DFT results

When AlC₃RuTi₅ (R3m) (uniaxial strain ∥ [0001]: +2%) is calculated with PBE, the atomic volume is 12.9 Å^3/atom.
We ran r²SCAN on hexagonal B₂Re (at a pressure of 1.5 GPa) and found that its atomic volume is 9.1 Å^3/atom. In the lab, B2Re (P63/mmc) at ambient pressure shows a volume of 9.08 Å³/atom (diffraction).
When Hf2SnGeO8 (Cm) is calculated with r²SCAN, the atomic volume is 13.5 Å^3/atom.
When ordered Sn₀.₅Ge₀.₃Si₀.₂ (Cm) is calculated with PBE, the atomic volume is 29.0 Å^3/atom.
When ordered Cd₀.₂₅Mg₀.₇₅S (P3m1) is calculated with SevenNet-0 (machine-learned potential), the atomic volume is 23.9 Å^3/atom.
When Al₂Cu₄NbTi (Pmm2) is calculated with PBEsol, the atomic volume is 13.7 Å^3/atom.
When MoSSe (P-6m2) (-2% biaxial strain in the (0001) plane) is calculated with GFN1-xTB (tight binding) (remark: doubtful: it relaxed to a cell whose proportions differ from the given one's by over 8%), the atomic volume is 18.3 Å^3/atom.
When face-centered cubic Cu is calculated with r²SCAN, the atomic volume is 11.4 Å^3/atom. Measurements on it find a volume of 11.81 Å³/atom (diffraction).
We ran PBEsol on Mn₂Ni₃Pt₃ (P4mm) (uniaxial strain ∥ [100]: +1%) and found that its atomic volume is 12.8 Å^3/atom.
We ran WC on As (Pm-3m) and found that its atomic volume is 19.6 Å^3/atom. When As (R-3m) is measured, the volume is 21.30 Å³/atom (4 K, diffraction).
We ran SevenNet-0 (machine-learned potential) on F₄KY (R-3m) and found that its atomic volume is 16.5 Å^3/atom. Experiment gives F4KY (P32) a volume of 15.83 Å³/atom (293 K, diffraction).
When Mg₃Sb₄Y₂ (P-43m) is calculated with r²SCAN, the atomic volume is 35.4 Å^3/atom.
When Co₃FeTe₈ (R-3) is calculated with PBE, the atomic volume is 20.8 Å^3/atom.
We ran Buckingham (force field) on anatase O₂Ti (under biaxial strain of +1% in the (110) plane) and found that its atomic volume is 11.4 Å^3/atom. As measured, unstrained O2Ti (I41/amd) has a volume of 11.37 Å³/atom (298 K, diffraction).
We ran MACE-MPA-0 (machine-learned potential) on FeRu₃Si₂Zn₂ (I4mm) and found that its atomic volume is 13.0 Å^3/atom.
When CO2 (P213) is calculated with CHGNet 0.3.0 (machine-learned potential), the atomic volume is 13.1 Å^3/atom. As measured, CO2 (Pa-3) has a volume of 14.82 Å³/atom (150 K, diffraction).